DFT results

Hg2OCl (space group C2/c), at 300 K
functional: r2SCAN
phononic part of the thermal conductivity for heat flow along the crystallographic a axis: 1.0 W/m·K
b-axis lattice thermal conductivity: 1.1 W/m·K
κ_ph ∥ c: 0.99 W/m·K

stannite Cu2ZnGeS4 (space group I-42m), at 300 K
functional: r2SCAN
phononic part of the thermal conductivity for heat flow along the crystallographic a axis: 9.7 W/m·K
b-axis lattice thermal conductivity: 9.7 W/m·K
κ_ph ∥ c: 8.3 W/m·K

copper aluminum ditelluride (space group I-42d), T = 300 K
functional: r²SCAN+rVV10
lattice thermal conductivity: 11 W/m·K
lattice thermal conductivity κ_pure of isotopically pure material: 11 W/m·K
lattice thermal conductivity including grain-boundary scattering (100 nm grains): 4.5 W/m·K
thermal diffusivity α (lattice only): 7.7 mm²/s
volumetric heat capacity at constant volume: 1.44 MJ/(m³ K)
C_v-weighted anharmonic phonon linewidth as % of frequency: 0.93
measured: thermal conductivity = 0.0325 W/(cm K) (chalcopyrite)

cadmium manganite (space group I41/amd), T = 600 K
functional: r²SCAN+U
phononic part of the thermal conductivity for heat flow along the crystallographic a axis: 5.4 W/m·K
b-axis lattice thermal conductivity: 5.4 W/m·K
κ_ph ∥ c: 2.6 W/m·K

Ni2O15P5 (space group P2/c), T = 300 K
functional: r²SCAN+U
remark: metallic, and in good metals electrons carry most of the heat; the lattice part leaves out scattering by electrons, so may be too high
lattice thermal conductivity: 1.8 W/m·K
lattice thermal conductivity κ_pure of isotopically pure material: 1.8 W/m·K
lattice thermal conductivity including grain-boundary scattering (100 nm grains): 1.6 W/m·K
thermal diffusivity α (lattice only): 0.80 mm²/s
volumetric heat capacity at constant volume: 2.21 MJ/(m³ K)
C_v-weighted anharmonic phonon linewidth as % of frequency: 2.9

Cs2Gd6N2Te7 (space group C2/m), at 600 K
functional: r²SCAN+rVV10
phononic part of the thermal conductivity for heat flow along the crystallographic a axis: 0.33 W/m·K
b-axis lattice thermal conductivity: 0.95 W/m·K
κ_ph ∥ c: 0.37 W/m·K

potassium gold oxide (KAuO) (space group I4/mmm), T = 300 K
functional: r2SCAN
lattice thermal conductivity: 2.2 W/m·K
lattice thermal conductivity κ_pure of isotopically pure material: 2.2 W/m·K
lattice thermal conductivity including grain-boundary scattering (100 nm grains): 1.5 W/m·K
thermal diffusivity α (lattice only): 1.3 mm²/s
volumetric heat capacity at constant volume: 1.69 MJ/(m³ K)
C_v-weighted anharmonic phonon linewidth as % of frequency: 3.2

MgSSeZn (space group R3m), T = 600 K
functional: r2SCAN
lattice thermal conductivity: 7.4 W/m·K
lattice thermal conductivity κ_pure of isotopically pure material: 7.5 W/m·K
lattice thermal conductivity including grain-boundary scattering (100 nm grains): 4.9 W/m·K
thermal diffusivity α (lattice only): 4.2 mm²/s
volumetric heat capacity at constant volume: 1.78 MJ/(m³ K)
C_v-weighted anharmonic phonon linewidth as % of frequency: 2.5

Sr2TmRuO6 (space group P21/c), at 600 K
functional: r2SCAN
lattice thermal conductivity: 1.9 W/m·K
lattice thermal conductivity κ_pure of isotopically pure material: 1.9 W/m·K
lattice thermal conductivity including grain-boundary scattering (100 nm grains): 1.7 W/m·K
thermal diffusivity α (lattice only): 0.64 mm²/s
volumetric heat capacity at constant volume: 2.91 MJ/(m³ K)
C_v-weighted anharmonic phonon linewidth as % of frequency: 6.0

TaSe3 (space group P21/m), at 300 K
functional: r²SCAN+rVV10
remark: metallic, and in good metals electrons carry most of the heat; the lattice part leaves out scattering by electrons, so may be too high
lattice thermal conductivity: 4.0 W/m·K
lattice thermal conductivity κ_pure of isotopically pure material: 4.1 W/m·K
lattice thermal conductivity including grain-boundary scattering (100 nm grains): 2.4 W/m·K
thermal diffusivity α (lattice only): 2.2 mm²/s
volumetric heat capacity at constant volume: 1.81 MJ/(m³ K)
C_v-weighted anharmonic phonon linewidth as % of frequency: 1.0

silver iron gallium oxide (Ag2FeGaO4) (space group P-3m1), T = 600 K
functional: r²SCAN+U
phononic part of the thermal conductivity for heat flow along the crystallographic a axis: 8.4 W/m·K
b-axis lattice thermal conductivity: 8.4 W/m·K
κ_ph ∥ c: 11 W/m·K

CaSc2TiO6 (space group R3), at 600 K
functional: r2SCAN
phononic part of the thermal conductivity for heat flow along the crystallographic a axis: 4.0 W/m·K
b-axis lattice thermal conductivity: 4.0 W/m·K
κ_ph ∥ c: 3.6 W/m·K

Ba5SrS6 (space group C2/m), at 600 K
functional: r²SCAN+rVV10
lattice thermal conductivity: 2.4 W/m·K
lattice thermal conductivity κ_pure of isotopically pure material: 2.4 W/m·K
lattice thermal conductivity including grain-boundary scattering (100 nm grains): 1.6 W/m·K
thermal diffusivity α (lattice only): 1.8 mm²/s
volumetric heat capacity at constant volume: 1.29 MJ/(m³ K)
C_v-weighted anharmonic phonon linewidth as % of frequency: 5.5

As2CaO6 (space group P63/mcm), T = 300 K
functional: r2SCAN
phononic part of the thermal conductivity for heat flow along the crystallographic a axis: 24 W/m·K
b-axis lattice thermal conductivity: 24 W/m·K
κ_ph ∥ c: 8.3 W/m·K

6R-lead iodide, T = 300 K
functional: r²SCAN+rVV10
phononic part of the thermal conductivity for heat flow along the crystallographic a axis: 1.0 W/m·K
b-axis lattice thermal conductivity: 1.0 W/m·K
κ_ph ∥ c: 0.50 W/m·K

CSi3 (space group P-4m2), T = 600 K
functional: r2SCAN
remark: metallic, and in good metals electrons carry most of the heat; the lattice part leaves out scattering by electrons, so may be too high
lattice thermal conductivity: 37 W/m·K
lattice thermal conductivity κ_pure of isotopically pure material: 37 W/m·K
lattice thermal conductivity including grain-boundary scattering (100 nm grains): 21 W/m·K
thermal diffusivity α (lattice only): 14 mm²/s
volumetric heat capacity at constant volume: 2.57 MJ/(m³ K)
C_v-weighted anharmonic phonon linewidth as % of frequency: 1.1

cesium magnesium antimonide (CsMgSb) (space group P4/nmm), T = 300 K
functional: r²SCAN+rVV10
phononic part of the thermal conductivity for heat flow along the crystallographic a axis: 3.0 W/m·K
b-axis lattice thermal conductivity: 3.0 W/m·K
κ_ph ∥ c: 1.0 W/m·K

K4SbSe8Y3 (space group R-3m), T = 300 K
functional: r²SCAN+rVV10
lattice thermal conductivity: 2.6 W/m·K
lattice thermal conductivity κ_pure of isotopically pure material: 2.6 W/m·K
lattice thermal conductivity including grain-boundary scattering (100 nm grains): 2.1 W/m·K
thermal diffusivity α (lattice only): 1.9 mm²/s
volumetric heat capacity at constant volume: 1.40 MJ/(m³ K)
C_v-weighted anharmonic phonon linewidth as % of frequency: 1.6

neodymium thulium sulfide (NdTm3S6) (space group P21/m), T = 600 K
functional: r2SCAN
lattice thermal conductivity: 1.8 W/m·K
lattice thermal conductivity κ_pure of isotopically pure material: 1.8 W/m·K
lattice thermal conductivity including grain-boundary scattering (100 nm grains): 1.4 W/m·K
thermal diffusivity α (lattice only): 1.0 mm²/s
volumetric heat capacity at constant volume: 1.77 MJ/(m³ K)
C_v-weighted anharmonic phonon linewidth as % of frequency: 3.7

manganese tantalum sulfide (MnTa2S6) (space group C2/m), T = 600 K
functional: r²SCAN+rVV10
phononic part of the thermal conductivity for heat flow along the crystallographic a axis: 1.3 W/m·K
b-axis lattice thermal conductivity: 13 W/m·K
κ_ph ∥ c: 5.2 W/m·K

rubidium niobium vanadium chloride (Rb2Nb6VCl18) (space group R-3), T = 600 K
functional: r²SCAN+U
phononic part of the thermal conductivity for heat flow along the crystallographic a axis: 0.64 W/m·K
b-axis lattice thermal conductivity: 0.64 W/m·K
κ_ph ∥ c: 0.72 W/m·K

scandium oxyorthosilicate (space group I41/amd), T = 300 K
functional: r2SCAN
lattice thermal conductivity: 9.7 W/m·K
lattice thermal conductivity κ_pure of isotopically pure material: 9.8 W/m·K
lattice thermal conductivity including grain-boundary scattering (100 nm grains): 7.2 W/m·K
thermal diffusivity α (lattice only): 4.1 mm²/s
volumetric heat capacity at constant volume: 2.35 MJ/(m³ K)
C_v-weighted anharmonic phonon linewidth as % of frequency: 2.1
measured: Sc2SiO5 (C2/c): thermal conductivity = 2.41 W/(m K) (polycrystal, 295 K, hot disk)

BeSO4 (space group I-4), at 300 K
functional: r2SCAN
lattice thermal conductivity: 16 W/m·K
lattice thermal conductivity κ_pure of isotopically pure material: 16 W/m·K
lattice thermal conductivity including grain-boundary scattering (100 nm grains): 12 W/m·K
thermal diffusivity α (lattice only): 8.2 mm²/s
volumetric heat capacity at constant volume: 1.99 MJ/(m³ K)
C_v-weighted anharmonic phonon linewidth as % of frequency: 1.2

NiAs-type PtSn (space group P63/mmc), T = 600 K
functional: r2SCAN
remark: metallic, and in good metals electrons carry most of the heat; by r2SCAN, their part is 96 W/(m K) at 300 K; the lattice part leaves out scattering by electrons, so may be too high
lattice thermal conductivity: 2.0 W/m·K
lattice thermal conductivity κ_pure of isotopically pure material: 2.0 W/m·K
lattice thermal conductivity including grain-boundary scattering (100 nm grains): 1.5 W/m·K
thermal diffusivity α (lattice only): 0.97 mm²/s
volumetric heat capacity at constant volume: 2.03 MJ/(m³ K)
C_v-weighted anharmonic phonon linewidth as % of frequency: 5.4

La2O5S2Zr2 (space group I4/mmm), T = 600 K
functional: r2SCAN
lattice thermal conductivity: 3.8 W/m·K
lattice thermal conductivity κ_pure of isotopically pure material: 3.8 W/m·K
lattice thermal conductivity including grain-boundary scattering (100 nm grains): 2.8 W/m·K
thermal diffusivity α (lattice only): 1.7 mm²/s
volumetric heat capacity at constant volume: 2.19 MJ/(m³ K)
C_v-weighted anharmonic phonon linewidth as % of frequency: 5.2

NbAu2 intermetallic (space group P6/mmm), T = 600 K
functional: r2SCAN
remark: These force constants put the top of the spectrum at 198 cm⁻¹, where frozen waves give 189, so the fit is doubtful; metallic, and in good metals electrons carry most of the heat; by PBEsol + spin-orbit coupling, their part is 53 W/(m K) at 300 K; the lattice part leaves out scattering by electrons, so may be too high
phononic part of the thermal conductivity for heat flow along the crystallographic a axis: 2.6 W/m·K
b-axis lattice thermal conductivity: 2.6 W/m·K
κ_ph ∥ c: 10 W/m·K

Bi2S3 (space group R-3m), at 300 K
functional: r²SCAN+rVV10
phononic part of the thermal conductivity for heat flow along the crystallographic a axis: 3.6 W/m·K
b-axis lattice thermal conductivity: 3.6 W/m·K
κ_ph ∥ c: 1.1 W/m·K
measured: Bi2S3 (Pnma): thermal conductivity = 0.92 W/(m K) (polycrystal, 323 K, undoped, spark plasma sintered, total), thermal conductivity = 2 W/(m K)

Gd2OSeF2 (space group P63/m), at 600 K
functional: r2SCAN
phononic part of the thermal conductivity for heat flow along the crystallographic a axis: 1.2 W/m·K
b-axis lattice thermal conductivity: 1.2 W/m·K
κ_ph ∥ c: 3.0 W/m·K

CrPSe3S (space group C2/m), at 300 K
functional: r²SCAN+rVV10
phononic part of the thermal conductivity for heat flow along the crystallographic a axis: 8.6 W/m·K
b-axis lattice thermal conductivity: 5.6 W/m·K
κ_ph ∥ c: 1.4 W/m·K

YTOS (space group I4/mmm), T = 600 K
functional: r2SCAN
phononic part of the thermal conductivity for heat flow along the crystallographic a axis: 4.6 W/m·K
b-axis lattice thermal conductivity: 4.6 W/m·K
κ_ph ∥ c: 2.1 W/m·K

copper mercury tin selenide (Cu2HgSnSe4) (space group Pmn21), T = 300 K
functional: r²SCAN+rVV10
lattice thermal conductivity: 1.7 W/m·K
lattice thermal conductivity κ_pure of isotopically pure material: 1.7 W/m·K
lattice thermal conductivity including grain-boundary scattering (100 nm grains): 1.0 W/m·K
thermal diffusivity α (lattice only): 1.0 mm²/s
volumetric heat capacity at constant volume: 1.64 MJ/(m³ K)
C_v-weighted anharmonic phonon linewidth as % of frequency: 4.8

K3NaTh2O6 (space group C2/c), at 300 K
functional: r2SCAN
lattice thermal conductivity: 1.7 W/m·K
lattice thermal conductivity κ_pure of isotopically pure material: 1.7 W/m·K
lattice thermal conductivity including grain-boundary scattering (100 nm grains): 1.4 W/m·K
thermal diffusivity α (lattice only): 0.84 mm²/s
volumetric heat capacity at constant volume: 2.06 MJ/(m³ K)
C_v-weighted anharmonic phonon linewidth as % of frequency: 3.9